According to PET-OMat-S (machine-learned potential), Ba2Au2AsP (Amm2) has a volume of 27.4 A^3/atom. According to PET-MAD-S 1.6 (machine-learned potential), WMoSiN (Pmm2) has a volume of 12.8 A^3/atom. At the CHGNet 0.3.0 (machine-learned potential) level, Hg2ZnSe3 (P3m1) (under 4 GPa pressure) (remark: doubtful: it relaxed to a cell whose proportions differ from the given one's by over 8%) shows a volume of 25.8 A^3/atom. According to PET-OMAD-S (machine-learned potential), scandium sesquiselenide (R-3c) has a volume of 23.6 A^3/atom. At the GGA-PBEsol level, Tl3TeBr (C2/m) (+3% biaxial strain in the (100) plane) shows a volume of 35.0 A^3/atom. According to r²SCAN, Cu2FeCl4 (I-42m) has a volume of 21.9 A^3/atom. According to GGA-PBEsol, high-pressure clinoenstatite (magnesium metasilicate) (under 8 GPa pressure) has a volume of 9.6 A^3/atom. In experiments on MgSiO3 (Pbca) at ambient pressure, the volume is 10.42 Å³/atom (diffraction). According to SevenNet-l3i5 (machine-learned potential), ordered BaSe0.25Te0.75 (Pmmm) (-2.4% (001) biaxial strain) has a volume of 41.3 A^3/atom. According to r2SCAN+SOC, Mg2Y2HgAu3 (I4mm) has a volume of 20.7 A^3/atom. According to r²SCAN, Ti2CN (Cmc2_1) has a volume of 10.2 A^3/atom. At the r²SCAN level, BaNiCu (P-6m2) shows a volume of 23.0 A^3/atom. At the r²SCAN level, Sn8SSe3Te4 (R-3m) shows a volume of 29.1 A^3/atom.